First-principles data

| compound | symmetry | system | functional | mean atomic volume [Å^3/atom] | experiment |
|---|---|---|---|---|---|
| NiAs-type NbS | P63/mmc | - | MACE-MPA-0 (machine-learned potential) | 15.7 | volume 15.42 Å³/atom (diffraction) |
| Ba₃As₂P₄N₈O₆ | P1̄ | +1.2% [001] uniaxial strain | MACE-MPA-0 (machine-learned potential) | 14.1 | - |
| CdPbSrO₂ICl | Cm | - | HSE06 | 25.0 | - |
| BiAu₂In | Pmmn | - | HSE06 | 24.1 | - |
| Y3Au3Ag3Al2Ga | Imm2 | - | PBEsol | 19.1 | - |
| Rb2AuBr | P4/mmm | - | HSE06 | 36.7 | - |
| ordered Mg₀.₇₅Hg₀.₂₅O | Cmmm | - | r2SCAN | 10.7 | - |
| ZnIr₃W₂ | P4/mmm | - | PBEsol | 14.3 | - |
| ordered In₀.₅Al₀.₅N | P3m1 | 5 GPa | r2SCAN | 12.6 | - |
| ordered K₀.₂Na₀.₈I | R3̄m | - | HSE06 | 36.2 | - |
| WRuAl | I4mm | - | r2SCAN | 14.2 | - |
| CuCdSr₄P₂As₂ | Pm | - | LDA | 26.1 | - |
| Sn₂HfSr₂BaO₉ | P3m1 | - | r2SCAN | 13.8 | - |
| W₃Ta₂ | R3̄m | - | OFR2 | 16.4 | - |
| NiIrTa | Imm2 | - | r2SCAN | 14.2 | - |
| Mo₃TiS₅Se₃ | P3m1 | - | optPBE-vdW | 19.9 | - |
| Ta₃TiN₄ | P6̄m2 | - | PBEsol | 10.4 | - |
| ordered MgSe₀.₂₅Te₀.₇₅ | I4̄2m | +1.6% biaxial strain parallel to (001) | PET-OMat-S+D3(BJ) (machine-learned potential) | 31.3 | - |
| YAsTe | P4/nmm | 4.5 GPa | PBEsol | 22.8 | - |
| MgSnN2 | Cm | - | r2SCAN | 14.0 | - |
| ordered Rb₀.₂₅K₀.₅Na₀.₂₅Br | P2/m | - | r2SCAN | 35.2 | - |
| Mg2Zr3Cu | P4/mmm | - | MACE-MPA-0 (machine-learned potential) | 21.0 | - |
| ZrHf₂SSe₅ | Cm | +2% biaxial strain parallel to (001) | r2SCAN+D3(BJ) | 25.7 | - |
| NbWMo | P3m1 | - | HSE06 | 16.2 | - |